Simulation summary

formula  space group  system  functional  remark  result  measured
Zn3Si2GeP6  C2  -  SevenNet-l3i5 (machine-learned potential)  -  volume per atom 19.7 A^3/atom  -
Cu5AgNi2  C2/m  (010)-plane biaxial strain: -2%  r²SCAN  -  calculated bandgap energy 0.00 eV  -
Ga3Ir2Mg2  C2/m  -  LDA  doubtful: it includes the strain energy of another functional's geometry  formation enthalpy -0.44 eV per atom  -
Ni2YbAs2  I4/mmm  (100) biaxial strain, ε∥ = +2%, ε⊥ = 0  r²SCAN  doubtful: the average over energy may be far from the value at the Fermi level itself, and can even change the other way  electronic DOS in a window of about ±0.2 eV centered on the Fermi energy 0.897 states/eV per atom  -
stannite ZnCu2GeTe4  -  +2.25% shear, axes [001] and [100]  GGA-PBEsol  -  energy difference ΔE with respect to the unstrained lattice 1.456 meV per atom; shear stress σs 0.763 GPa  -
GaNiNb6  Pm-3  -  SevenNet-0 (machine-learned potential)  -  B0 165 GPa  -
Al2TeS  P4/mmm  -  PET-OMat-S (machine-learned potential)  -  formation enthalpy -0.25 eV per atom  -
ZnPdRuCa2  Imm2  -  r²SCAN  -  volume per atom 20.7 A^3/atom  -
FePdNi2N  P4/mmm  -  PBEsol+SOC  -  electronic DOS in a window of about ±0.2 eV centered on the Fermi energy 0.890 states/eV per atom; largest atomic spin magnetic moment 2.689 Bohr magnetons; largest absolute orbital contribution to an atom's magnetic moment 0.078 Bohr magnetons  -
KIn3I4  Cmmm  -  LDA  -  volume per atom 37.9 A^3/atom  -
Cd3SnSTe3  P3m1  -  PBE0  -  calculated bandgap energy 1.04 eV  -
CuOI  Pna21  -  HSE06+D3(BJ)  -  volume per atom 24.1 A^3/atom  -
MgCaLi2I6  R3  -  vdW-DF  doubtful  electron band mass 1.41 m₀  -
Cd3STe2  Imm2  -  r²SCAN  -  electron band mass 0.10 m₀  -
Li3Zr2Hf  I4/mmm  -  r²SCAN  -  electronic DOS in a window of about ±0.4 eV centered on the Fermi energy 0.974 states/eV per atom  -
Cu4SmLaMg2  P-6m2  uniaxial ε_[0001] = +1%, ε⊥ = 0  GGA-PBEsol  -  magnetic moment per atom 0.76 μ_B/atom  -
cadmium metaniobate  C2/m  (001)-plane biaxial strain: -3.6%  DSH  -  calculated bandgap energy 6.01 eV  -
Rh2Cu3Pt3  C222  on the lattice of Rh2Ir3Pt3  HISS  -  calculated bandgap energy 0.00 eV  -
V4WRu  P4/mmm  -  r²SCAN  -  a 3.004 Å; unit cell dimension c 9.083 Å; density 9.903 g/cc; mean nearest-neighbour distance 2.600 Å  -
IrRh7  Fm-3m  -  PBEsol+DMFT  -  largest local d moment surviving at long times in the paramagnet 0.131 Bohr magnetons; max. instantaneous d moment 1.315 Bohr magnetons; quasi-particle mass in units of the bare band mass 1.190  -
Sc4BSb2  I4/mmm  -  r²SCAN  -  volume per atom 22.0 A^3/atom  -
Cd2Mg2Se3Te  C2  -  GLLB-SC  -  directional harmonic mean hole mass ⟨1/mh*⟩⁻¹ 0.449 m₀  -
Pd3ScB  Pm-3m  -  HISS  -  isotropic Poisson ratio (VRH) 0.460  -
C7H11NO4  P21  -  r2SCAN+D3(BJ)  -  volume per atom 7.8 A^3/atom  volume = 8.09 Å³/atom (100 K, diffraction)
Mn4Pt2CuAg  C222  -  r²SCAN  -  volume per atom 14.6 A^3/atom  -
GaSn3N  Cmcm  -  GGA-PBEsol  -  electronic DOS in a window of about ±0.2 eV centered on the Fermi energy 0.387 states/eV per atom  -
CH6N4O4  P21/c  under 4 GPa pressure  r2SCAN+D4  doubtful  directional harmonic mean hole mass ⟨1/mh*⟩⁻¹ 2.029 m₀  -
GaSc5N6  C2/m  (001)-plane biaxial strain: +3%  HSE06  doubtful: two programs disagree under PBEsol  energy difference ΔE with respect to the unstrained lattice 29.87 meV per atom  -
Pt2VS2Se4  P3m1  ferromagnetic (0001) sheets with alternating magnetization  r2SCAN+D3(BJ)  -  electronic DOS in a window of about ±0.4 eV centered on the Fermi energy 0.325 states/eV per atom; largest atomic spin magnetic moment 1.549 Bohr magnetons; energy relative to the solution obtained from ferromagnetic initial spins -0.01 meV per V atom  -
HfPb2O4  I4/mmm  -  vdW-DF3-opt2  -  volume per atom 15.5 A^3/atom  -
Al5In2P6As  R3m  -  GGA-PBEsol  -  directional harmonic mean hole mass ⟨1/mh*⟩⁻¹ 0.317 m₀; median energy of optical transitions 4.389 eV  -
Zn6MgTe7  R3m  -  MS0  -  directional harmonic mean hole mass ⟨1/mh*⟩⁻¹ 0.259 m₀  -